DFT results

formula & symmetry & system & method & remark & result & lab value \\
\hline
manganese arsenide (Mn$_{3}$As) & No. 11 & substitutional Al impurity at the As site, 1 in 8 & DFT (r2SCAN) & doubtful & lattice parameter a 3.767 Å; b lattice parameter 3.766 Å; cell length c 8.484 Å; ⟨d$_{NN}$⟩ (dopant site, 9-fold coordination) 2.614 Å; relative change in volume per atom -0.745 % & - \\
UO3 & P212121 & Se substituting for O (site 1 of 3), 1 in 24 & DFT (PBEsol) & - & lattice parameter a 5.199 Å; b lattice parameter 5.562 Å; cell length c 7.567 Å; average distance from the impurity site to its closest neighbour 2.591 Å; relative change in volume per atom 3.631 % & - \\
Ge$_{2}$STe & No. 160 & substitutional Bi impurity at the Te site, 14.3% Bi & DFT (PBEsol) & - & lattice parameter a 3.955 Å; cell length c 19.96 Å; ⟨d$_{NN}$⟩ (dopant site, 6-fold coordination) 2.917 Å; relative change in volume per atom 0.476 % & - \\
YAgAl & P-6m2 & - & DFT (r2SCAN) & - & lattice parameter a 4.609 Å; cell length c 7.055 Å; ρ$_{calc}$ 5.726 g cm⁻³; mean nearest-neighbour distance 2.824 Å; minimum interatomic distance 2.671 Å & - \\
CuAu-ordered copper indium sulfide & No. 115 & substitutional Ni impurity at the In site, 1 in 8 & DFT (r2SCAN) & - & lattice parameter a 3.898 Å; cell length c 5.444 Å; ⟨d$_{NN}$⟩ (dopant site, 4-fold coordination) 2.262 Å; relative change in volume per atom -2.535 % & - \\
Y3AlO6 & Cmc21 & Co substituting for Al, 1 in 4 & hybrid DFT (HSE06) & - & lattice parameter a 8.814 Å; b lattice parameter 11.05 Å; cell length c 5.354 Å; ⟨d$_{NN}$⟩ (dopant site, 4-fold coordination) 1.859 Å; relative change in volume per atom 0.444 % & - \\
GeS$_{2}$ (germanium disulfide) & No. 43 & - & hybrid DFT (HSE06) & - & lattice parameter a 10.96 Å; b lattice parameter 22.79 Å; cell length c 8.322 Å & a = 11.66, b = 22.34, c = 6.86 Å (diffraction, on the paper's own axes) \\
Pb5SnTe6 & C2/m & - & DFT (r2SCAN) & - & lattice parameter a 7.973 Å; b lattice parameter 13.81 Å; cell length c 7.973 Å; ρ$_{calc}$ 7.705 g cm⁻³; mean nearest-neighbour distance 3.230 Å; ∠(a, c) of the conventional cell 109.5 degrees & - \\
IrCo$_{6}$Ni intermetallic & No. 187 & - & DFT (PBEsol) & - & lattice parameter a 5.010 Å; cell length c 4.022 Å & - \\
W$_{5}$MoIr$_{5}$Cu intermetallic & No. 6 & substitutional Re impurity at the W site (site 5 of 5), 1 in 10 & DFT (r2SCAN) & - & lattice parameter a 5.558 Å; b lattice parameter 4.427 Å; cell length c 7.284 Å; ⟨d$_{NN}$⟩ (dopant site, 12-fold coordination) 2.725 Å; relative change in volume per atom -0.376 % & - \\
Ge$_{2}$N$_{2}$O & No. 36 & - & hybrid DFT (HSE06) & - & lattice parameter a 9.355 Å; b lattice parameter 5.790 Å; cell length c 5.132 Å & a = 9.312, b = 5.755, c = 5.105 Å (diffraction, on the paper's own axes) \\
Ti$_{2}$Mn$_{2}$IrCoGe$_{2}$ & No. 115 & substitutional Au impurity at the Co site, 1 in 4 & DFT (r2SCAN) & - & lattice parameter a 4.196 Å; cell length c 5.905 Å; ⟨d$_{NN}$⟩ (dopant site, 8-fold coordination) 2.657 Å; relative change in volume per atom 2.566 % & - \\
hafnium zirconium aluminum carbide (HfZr$_{3}$Al$_{2}$C$_{2}$) & No. 156 & - & DFT (r2SCAN) & - & lattice parameter a 3.305 Å; cell length c 14.53 Å & - \\
Cd$_{2}$HgS$_{2}$Te & No. 44 & - & DFT (r2SCAN) & - & lattice parameter a 4.335 Å; b lattice parameter 12.98 Å; cell length c 6.076 Å & - \\
LaSeCl & No. 62 & - & hybrid DFT (HSE06) & - & lattice parameter a 7.627 Å; b lattice parameter 4.352 Å; cell length c 9.119 Å; ρ$_{calc}$ 5.559 g cm⁻³; mean nearest-neighbour distance 2.981 Å; minimum interatomic distance 2.930 Å & a = 7.606, b = 4.335, c = 9.101 Å (on the paper's own axes) \\
Y$_{6}$SbP$_{2}$S$_{3}$ & No. 12 & - & DFT (r2SCAN) & - & lattice parameter a 17.55 Å; b lattice parameter 4.028 Å; cell length c 8.087 Å; ∠(a, c) of the conventional cell 102.8 degrees & - \\
Pt$_{5}$Se$_{6}$Te$_{4}$ & No. 156 & substitutional Cl impurity at the Se site (site 4 of 6), 1 in 18 & r2SCAN+D3(BJ) & - & lattice parameter a 3.874 Å; cell length c 25.67 Å; ⟨d$_{NN}$⟩ (dopant site, 3-fold coordination) 2.653 Å; relative change in volume per atom 0.274 % & - \\
Ga7AlP7As & Cm & - & DFT (r2SCAN) & - & lattice parameter a 25.40 Å; b lattice parameter 3.877 Å; cell length c 6.715 Å & - \\
SiGe$_{3}$N$_{4}$O$_{2}$ & No. 1 & - & DFT (r2SCAN) & - & lattice parameter a 5.055 Å; b lattice parameter 5.422 Å; cell length c 5.429 Å & - \\
antiperovskite Ti$_{3}$InN & - & substitutional Ca impurity at the In site, 1 in 8 & DFT (r2SCAN) & - & lattice parameter a 4.201 Å; ⟨d$_{NN}$⟩ (dopant site, 12-fold coordination) 3.056 Å; relative change in volume per atom 1.464 % & - \\
Sr2InSbO6 & P21/c & Y substituting for Sr, 12.5% Y & DFT (r2SCAN) & - & lattice parameter a 5.721 Å; b lattice parameter 5.806 Å; cell length c 9.924 Å; ⟨d$_{NN}$⟩ (dopant site, 8-fold coordination) 2.499 Å; relative change in volume per atom 0.718 % & - \\
CaIrO3-type magnesium metagermanate & - & substitutional Au impurity at the Mg site, 1 in 6 & DFT (r2SCAN) & - & lattice parameter a 2.825 Å; b lattice parameter 9.508 Å; cell length c 7.054 Å; ⟨d$_{NN}$⟩ (dopant site, 8-fold coordination) 2.364 Å; relative change in volume per atom 4.207 % & - \\
YNi$_{2}$Al$_{3}$ intermetallic & No. 191 & substitutional Si impurity at the Al site (site 1 of 2), 1 in 18 & DFT (r2SCAN) & - & lattice parameter a 8.952 Å; cell length c 4.037 Å; ⟨d$_{NN}$⟩ (dopant site, 8-fold coordination) 2.565 Å; relative change in volume per atom -0.707 % & - \\
triclinic bismuth tantalate & - & substitutional Zr impurity at the Bi site (site 2 of 2), 1 in 4 & DFT (r2SCAN) & - & lattice parameter a 5.434 Å; b lattice parameter 7.765 Å; cell length c 7.659 Å; ⟨d$_{NN}$⟩ (dopant site, 7-fold coordination) 2.214 Å; relative change in volume per atom -3.635 % & - \\